Al by SevenNet-l3i5 (machine-learned potential) → bulk modulus K 76 GPa [expt.: bulk modulus = 75 GPa (pure, soft)]
rhombohedral Ge$_2$SSe (R$\bar{3}$m) by PET-OMat-S (machine-learned potential) → Voigt–Reuss–Hill shear modulus 33.92 GPa, modulus of elasticity (Hill average) 85.05 GPa, C$_{11}$ 102.1 GPa, C$_{12}$ 28.89 GPa, C$_{13}$ 43.29 GPa, C$_{33}$ 82.95 GPa
MnP-type NiSi (Pnma), +3.38% shear strain between [100] and [010] by GFN1-xTB (tight binding) (remark: doubtful: it relaxed to a cell whose proportions differ from the given one's by over 8%) → elastic strain energy 1.746 meV/atom, stress in shear 1.247 GPa
monoclinic ZrPtSe$_4$ (P2/m), at 6 GPa by optB88-vdW → volume 21.3 Å³ per atom
Pt3Au (Cmmm) by r²SCAN → average DOS within approximately ±0.2 eV of the Fermi level 1.084 states/eV per atom
orthorhombic SiGe (Pmma), -1.2% (100) biaxial strain by WC → volume 21.3 Å³ per atom
Sn3SiC4 (P-43m) by PET-OMAD-S (machine-learned potential) (remark: without LO-TO splitting) → highest optical phonon frequency at Γ 668 cm⁻¹
LaYAl2O6 (R32), -2% uniaxial strain along [0001] by PET-MAD-S 1.6 (machine-learned potential) → volume 10.4 Å³ per atom
CrN (P-6m2), +3.38% shear strain between [1-100] and [11-20] by rev-vdW-DF2 → average DOS within approximately ±0.2 eV of the Fermi level 0.697 states/eV per atom, average band velocity magnitude at E$_F$ 3.303 10⁵ m/s, elastic strain energy 7.322 meV/atom, stress in shear 8.691 GPa
monoclinic FeNbTe$_4$ (Pm) by MS2 (remark: doubtful: it includes the strain energy of another functional's geometry) → ΔH$_f$ -0.29 eV per atom
rhombohedral ScInGa$_2$O$_6$ (R3), -1.5% (0001) biaxial strain by r²SCAN → effective mass of electrons 0.32 mₑ
HfTiS$_2$Se$_2$, isolated sheet, in-plane ε$_{xx}$ = ε$_{yy}$ = +1.5% by GGA-PBEsol → electron affinity (EA) 5.46 eV
trigonal Al$_2$NP (P3m1) by PET-OMat-S (machine-learned potential) → C$_{44}$ 53.93 GPa
monoclinic La$_2$SO$_6$ (C2/c), +1.6% (010) biaxial strain by GGA-PBE → effective mass of electrons 2.18 mₑ
CrTiN2 (P4/mmm), -2% uniaxial strain along [001] by GGA-PBE → lattice parameter a 2.986 Å, cell length c 4.099 Å, mass density 5.810 g/cm3, mean nearest-neighbour distance 2.049 Å, minimum first-shell coordination distance d$_{min}$ of Cr 2.049 Å, first-shell Cr bond distance (max.) 2.112 Å
tetragonal TlReS$_4$ (I4$_1$/amd), at 1 GPa by GGA-PBE → lattice parameter a 6.561 Å, cell length c 16.52 Å, mass density 4.846 g/cm3, mean nearest-neighbour distance 2.337 Å, minimum first-shell coordination distance d$_{min}$ of S 2.151 Å, first-shell S bond distance (max.) 2.151 Å
orthorhombic ZrAlB$_4$ (Pmmm) by LDA → volume 9.1 Å³ per atom
orthorhombic Sr$_2$OCl$_2$ (Cmmm) by LDA (remark: without LO-TO splitting) → highest optical phonon frequency at Γ 461 cm⁻¹
trigonal InAlPSb (P3m1), (11$\bar{2}$0) biaxial strain, ε$_∥$ = +2.25%, ε$_⊥$ = 0 by PET-OMAD-S (machine-learned potential) → elastic strain energy 10.89 meV/atom, mean in-plane stress σ$_∥$ (positive = tensile) 2.737 GPa
cubic perovskite YAlO$_3$ (Pm$\bar{3}$m) by GGA-PBEsol → bulk modulus K 215 GPa [expt.: YAlO3 (Pnma): bulk modulus = 192 GPa (isothermal equation of state from diffraction to 8.8 GPa)]
rhombohedral SrCu$_4$CTe (R3m) by PET-MAD-S 1.6 (machine-learned potential) → lowest optical phonon frequency at Γ (imaginary shown as negative) -165.9 cm⁻¹
α-quartz SiO$_2$ by revPBE (remark: doubtful: it includes the strain energy of another functional's geometry) → ΔH$_f$ -2.69 eV per atom [expt.: formation enthalpy = -911.5 kJ/mol (low-temperature quartz, 298 K)]
cubic Ag$_2$SnBr$_6$ (Fm$\bar{3}$m), at the lattice parameters of K$_2$SnBr$_6$ by HSE06@PBE → calculated minimum direct energy gap 2.151 eV
CoNi2Cu2 (R-3m) by PET-OMat-S (machine-learned potential) → Voigt–Reuss–Hill shear modulus 74.23 GPa, modulus of elasticity (Hill average) 194.9 GPa, C$_{11}$ 305.2 GPa, C$_{12}$ 121.9 GPa, C$_{13}$ 98.01 GPa, C$_{33}$ 314.8 GPa
tetragonal KLiZnS$_2$ (I$\bar{4}$m2) by r²SCAN → calculated band gap 3.15 eV
trigonal InGaSb$_2$ (P3m1), (0001) biaxial strain, ε$_∥$ = +2%, ε$_⊥$ = 0 by GGA-PBEsol → mean nearest-neighbour distance 2.725 Å, minimum first-shell coordination distance d$_{min}$ of In 2.804 Å, first-shell In bond distance (max.) 2.837 Å
monoclinic WO3 (P21/c), +1.5% biaxial strain in the (001) plane by GGA-PBE → volume 14.5 Å³ per atom [expt.: unstrained WO3 (P21/c): volume = 13.24 Å³/atom (diffraction)]
Cs4HfGeCl12 (R-3m) by GGA-PBEsol → volume 30.2 Å³ per atom
Hf2ZrGeSi2N8 (C2), +1% uniaxial strain along [010] by GGA-PBEsol → lattice parameter a 9.322 Å, b-axis lattice constant 7.482 Å, cell length c 6.582 Å, mass density 6.853 g/cm3, mean nearest-neighbour distance 1.810 Å, minimum first-shell coordination distance d$_{min}$ of Si 1.710 Å
PbI$_2$, isolated sheet by LDA → ΔH$_f$ -0.91 eV per atom
WMo2ReS8 (#25), -1.2% uniaxial deformation along [010] by GFN1-xTB (tight binding) (remark: doubtful: it relaxed to a cell whose proportions differ from the given one's by over 8%) → average DOS within approximately ±0.4 eV of the Fermi level 0.212 states/eV per atom, elastic strain energy 0.660 meV/atom, applied uniaxial stress (σ > 0 for tension) -1.045 GPa
GaS, isolated sheet by r²SCAN (remark: doubtful) → directional harmonic mean hole mass ⟨1/m$_h$*⟩⁻¹ 2.638 mₑ